First-principles data

Dy4VMn3BeB15 (space group Pm) by r²SCAN => V/N 9.9 A^3/atom
ZrGe2O6 (space group #162) by r²SCAN => V/N 10.4 A^3/atom
Nb8Mo6O7 (space group #123) by r²SCAN => V/N 13.5 A^3/atom
MgMnPt2O6 (space group #146) by r2SCAN+U => V/N 11.1 A^3/atom
SiO2 (silicon(IV) oxide) (space group #82) by r²SCAN => V/N 14.0 A^3/atom [measured: SiO2 (P3221): volume 12.56 Å³/atom (diffraction)]
TiTaO4 (space group #7) by r2SCAN+U => V/N 10.5 A^3/atom
KCu3O2 (space group #142) by r2SCAN+U => V/N 16.9 A^3/atom
RhTe (rhodium monotelluride) (space group #166) by r2SCAN+D4 => V/N 21.8 A^3/atom [measured: RhTe (P63/mmc): volume 19.51 Å³/atom (diffraction)]
BeInAlS4 (space group #82) by r²SCAN => V/N 21.0 A^3/atom
AuGaSi2Sb4 (space group #82) by r²SCAN => V/N 28.3 A^3/atom
CsNaGa2Sb8 (space group #31) by r2SCAN+rVV10 => V/N 33.0 A^3/atom
V3B8 (space group C2/m) by GGA-PBEsol => V/N 7.7 A^3/atom